crystal; symmetry; case; functional; computed band gap [eV]; measured
Hf₃Ge₂; No. 127; +4.5% shear strain between [001] and [110]; HSE; 0.00; unstrained Hf3Ge2 (P4/mbm): band gap 0 eV (metallic, no gap)
MgCdO2; P4/nmm; -; GGA-PBEsol; 0.71; -
Zr₆Ge₂N; No. 162; +2% biaxial strain in the (11-20) plane, other dimensions held; HISS; 0.00; -
C₄H₈N₂O₂Se; No. 2; +1% biaxial strain in the (010) plane, other dimensions held; DD-r2SCANH; 4.95; -